DFT results

DFT-PBEsol run on orthorhombic TiW3CN3 [Pmm2] finished: bulk modulus = 379 GPa
MACE-MPA-0 (machine-learned potential) run on cubic Ta3Rh [Fm-3m] finished: lowest optical phonon at the zone centre (negative if imaginary) = 125.4 cm⁻¹
DFT-r2SCAN run on orthorhombic thallium(I) orthovanadate (Tl3VO4) [Imm2], uniaxial [100] strain of +1.5%, laterally clamped finished: energy relative to the unstrained cell = 0.877 meV/atom, uniaxial stress, positive in tension = 0.946 GPa
DFT-PBEsol run on tetragonal WRu5Al4 [P4/mmm] finished: volume = 13.5 Å³/atom
GAM run on tetragonal TiZr2Ru [I4/mmm] finished: calculated band gap = 0.00 eV
DFT (LDA) run on orthorhombic YSeI [Pmmn], under biaxial strain of -2% in the (001) plane finished: volume = 32.5 Å³/atom
vdW-DF-C09 run on rhombohedral NaLi4NBr2 [R-3m] finished: calculated band gap = 1.59 eV
DFT (LDA) run on cubic CaLaPb6 [Fm-3m] (remark: doubtful) finished: energy of mixing from LaPb3 and CaPb3 in the Pm-3m structure = 4.833 meV/atom
DFT-r2SCAN run on tetragonal In2SbP [P-4m2] finished: lowest optical phonon at the zone centre (negative if imaginary) = 51.66 cm⁻¹, mean lattice thermal conductivity at 300 K = 14.82 W/(m K), lattice thermal conductivity across the c axis at 300 K = 15.78 W/(m K), lattice thermal conductivity along the c axis at 300 K = 12.91 W/(m K), mean lattice thermal conductivity at 300 K with a single isotope of each element = 14.89 W/(m K)
PET-MAD-S 1.6 (machine-learned potential) run on trigonal C2NbMo3 [P-3m1] finished: shear modulus (Hill average) = 103.0 GPa, Young's modulus (Hill average) = 271.4 GPa, elastic constant C11 = 410.1 GPa, elastic constant C12 = 158.9 GPa, elastic constant C13 = 173.1 GPa, elastic constant C33 = 398.8 GPa
DFT-PBEsol run on tetragonal La2Mn2O3S2 [I4/mmm] (remark: without LO-TO splitting) finished: highest zone-center phonon = 467 cm-1
DFT-r2SCAN run on orthorhombic Ba2Zn4Bi3P [C222], under biaxial strain of -1.5% in the (001) plane finished: lowest optical phonon at the zone centre (negative if imaginary) = 45.38 cm⁻¹
DFT-r2SCAN run on orthorhombic indium monosulfide (InS) [Pnnm], (100) biaxial strain, ε_∥ = +1%, ε_⊥ = 0 finished: static dielectric constant = 13.7
DFT (LDA) run on trigonal AlAsSiSe [P3m1] finished: lowest optical phonon at the zone centre (negative if imaginary) = 64.32 cm⁻¹
MS-PBEl run on trigonal Fe2Co3Ge [P-3m1], uniaxially strained by -1% along [0001] finished: magnetic moment = 1.79 μB/atom
DFT (LDA) run on TiMo3Ga2C2 [P3m1] finished: formation energy = -0.40 eV/atom
DD-RSH-CAM run on monoclinic CaThBr6 [C2/m] finished: calculated band gap = 6.18 eV
PET-OMAD-S (machine-learned potential) run on orthorhombic Sn8SSe6Te [Cmmm] finished: bulk modulus = 52 GPa
DFT-PBEsol run on monoclinic CaMgCdSb2 [Cm] finished: bulk modulus = 44 GPa
DFT (LDA) run on cubic Mn2FeSn [F-43m] (remark: doubtful) finished: magnetic moment = 0.52 μB/atom [observed: Mn2FeSn (alloy, P63/mmc): saturation moment per atom = 1.045 μB (5 K, neutron powder diffraction)]
rev-vdW-DF2 run on tetragonal CeFeGe3 [I4mm], uniaxially strained by -2% along [001] (remark: doubtful: the average over energy may be far from the value at the Fermi level itself, and can even change the other way) finished: density of states within about 0.2 eV of the Fermi level = 1.569 states/eV per atom
DFT-HSE06 run on trigonal SnPb3CGe3 [P3m1] finished: formation energy = 0.69 eV/atom
EAM (force field) run on omega-phase niobium, uniaxially strained by -1.5% along [1-100] finished: energy relative to the unstrained cell = 0.970 meV/atom, uniaxial stress, positive in tension = -1.122 GPa
DFT (LDA) run on LaCuOTe [P4/nmm] finished: calculated smallest direct gap = 0.992 eV [observed: band gap = 2.3 eV (ZrCuSiAs type, direct)]